rocksalt LaTe, -1.5% equibiaxial strain in (111) by MACE-MPA-0 (machine-learned potential) → mean atomic volume 33.8 Å3/atom [experimental value: unstrained LaTe (Fm-3m): volume = 32.91 Å³/atom (diffraction)]
tetragonal YC2 in I4/mmm, shear strain of +0.75% between the [001] and [100] directions by MACE-MPA-0 (machine-learned potential) → lowest zone-center optical phonon frequency (negative if imaginary) 282.9 cm⁻¹
cubic Li2PtCl6 in Fm-3m by HSE06@PBE → calculated minimum direct band gap 2.920 eV
rocksalt TiC by GFN1-xTB (tight binding) → mean atomic volume 9.8 Å3/atom [experimental value: volume = 10.13 Å³/atom (diffraction)]
half-Heusler MgNiSb in F-43m by PET-OMAD-S (machine-learned potential) → vL (polycrystal) 4.927 km s⁻¹, polycrystalline transverse sound velocity 2.762 km s⁻¹, Debye temperature ΘD from the average sound velocity 348.5 K
LiAg3Cl4 in Pm-3m by DFT (PBE) → mean atomic volume 21.4 Å3/atom
tetragonal ScGaAl2N4 in P-42m, +2.4% equibiaxial strain in (001) by hybrid DFT (HSE06) → calculated minimum direct band gap 4.518 eV
shandite-type Ni3Sn2S2 by PET-OMat-S (machine-learned potential) → formation energy per atom -0.40 eV per atom
cubic RhSe2 in Pa-3, same cell size and shape as CoSe2 by DFT (PBEsol) → average nearest-neighbor distance 2.374 Å, ⟨dNN⟩ (Rh site, 6-fold coordination) 2.374 Å
PbHgO2 in R-3m by DFT (PBE) (remark: without LO-TO splitting) → highest phonon wavenumber at q = 0 (without LO–TO splitting) 588 cm⁻¹
orthorhombic CdCl2 in Pnnm by GLLB-SC → calculated minimum direct band gap 4.913 eV [experimental value: CdCl2 (R-3m): band gap = 6.4 eV (single crystal, near-normal-incidence reflectance)]
tetragonal Na2HgO2 in I4/mmm by DFT (PBEsol) → stiffness matrix element C33 172.9 GPa, stiffness matrix element C44 13.50 GPa, polycrystalline Poisson's ratio ν (Hill average) 0.285, vL (polycrystal) 3.627 km s⁻¹, polycrystalline transverse sound velocity 1.988 km s⁻¹, Debye temperature ΘD from the average sound velocity 265.0 K
diamond-cubic Ge in Fd-3m, +0.75% biaxial strain in the (001) plane by PW91 → mean atomic volume 24.1 Å3/atom [experimental value: unstrained Ge (Fd-3m): volume = 22.64 Å³/atom (298 K, diffraction)]
alpha-Ti in P63/mmc, -0.8% biaxial strain in the (0001) plane by SevenNet-l3i5 (machine-learned potential) → mean atomic volume 17.3 Å3/atom [experimental value: unstrained Ti (P63/mmc): volume = 17.66 Å³/atom (diffraction)]
InN, +3% equibiaxial strain in (0001) by PBE+D4 → mean atomic volume 16.5 Å3/atom [experimental value: unstrained InN (P63mc): volume = 15.39 Å³/atom (diffraction)]
tetragonal GaAl2N3 in I4/mmm, +3% uniaxial strain parallel to [100] by DFT (PBE) → calculated minimum direct band gap 2.909 eV [experimental value: GaAl2N3 (alloy, P63mc): band gap = 4.87 eV (film, optical transmittance and reflectance)]
trigonal ScAlGaN3 in P3m1 by DFT (PBEsol) → bulk modulus 231 GPa
tetragonal Li2CN2 in I4/mmm, at p = 3 GPa by PBE0 → calculated minimum direct band gap 5.742 eV
AlB2-type HfB2 in P6/mmm, +4.5% shear strain between [1-100] and [11-20] by MACE-MPA-0 (machine-learned potential) → strain energy Es 14.83 meV/atom, shear stress τ 10.57 GPa
B2 MgY, +1.6% uniaxial strain parallel to [110] by DFT (r2SCAN) → intrinsic resistivity at 300 K 31.8 uOhm cm
AlB2-type ScB2 in P6/mmm by DFT (PBEsol) (remark: without LO-TO splitting) → highest phonon wavenumber at q = 0 (without LO–TO splitting) 762 cm⁻¹
tetragonal PtRh in I4_1/amd by WC → N(E) within ~0.2 eV of EF 1.671 states/eV per atom, average Fermi velocity 3.819 10⁵ m/s
Ir3Rh in P-6m2 by DFT (PBEsol) (remark: doubtful) → average Fermi velocity 4.682 10⁵ m/s
B3 BeTe, at p = 2 GPa by DFT (PBEsol) (remark: without LO-TO splitting) → highest phonon wavenumber at q = 0 (without LO–TO splitting) 492 cm⁻¹ [experimental value: BeTe (F-43m): highest zone-centre phonon = 461 cm⁻¹ (film, Raman scattering)]
tetragonal AlB2N2P in I-4m2, -2.4% equibiaxial strain in (001) by DFT (r2SCAN) → electron band mass 0.33 m_e
TaN in P-62m by DFT (r2SCAN) → mean atomic volume 11.4 Å3/atom [experimental value: volume = 11.34 Å³/atom (diffraction)]
tetragonal LiAlGeO4 in I-4 by DFT (PBEsol) → electron band mass 0.46 m_e
rhombohedral MgGeSe3 in R-3 by PET-OMAD-S (machine-learned potential) (remark: without LO-TO splitting) → highest phonon wavenumber at q = 0 (without LO–TO splitting) 264 cm⁻¹
NaCl-type RbI by DFT (PBEsol) → vL (polycrystal) 2.233 km s⁻¹, polycrystalline transverse sound velocity 1.205 km s⁻¹, Debye temperature ΘD from the average sound velocity 109.7 K [experimental value: longitudinal speed of sound = 2.25 km/s (at 298 K), transverse speed of sound = 1.179 km/s (NaCl structure, polycrystal, derived from elastic constants and density, VRH average), Debye temperature = 103 K]
fergusonite YNbO4 by DFT (PBEsol) → bulk modulus 155 GPa
diamond cubic Sn by DFT (PBEsol) → bulk modulus 42 GPa [experimental value: bulk modulus = 42.6 GPa (α (diamond cubic))]
CdTe, (001)-plane biaxial strain: +3%, cell clamped out of plane by B3LYP → calculated band-gap energy 1.55 eV [experimental value: unstrained CdTe (F-43m): band gap = 1.5 eV (bulk)]